Benchmark for RbCuO2 (Cmcm)

Volume: calculated: DFT-PBE 20.47 Å³/atom; TM 19.18 Å³/atom; PET-OMAD-S (machine-learned potential) 19.23 Å³/atom; r2SCAN+U+rVV10 18.89 Å³/atom; DFT-r2SCAN 19.43 Å³/atom; DFT (LDA) 18.09 Å³/atom; r2SCAN+U 19.41 Å³/atom; SevenNet-l3i5 (machine-learned potential) 20.24 Å³/atom; r2SCANh 19.27 Å³/atom; PBEsol+D3(BJ) 18.32 Å³/atom; r2SCAN+D3(BJ) 18.95 Å³/atom; DFT-PBEsol 19.24 Å³/atom; DFT-HSE06 19.66 Å³/atom; r2SCAN+rVV10 18.89 Å³/atom | experiment: 19.50 Å³/atom (diffraction)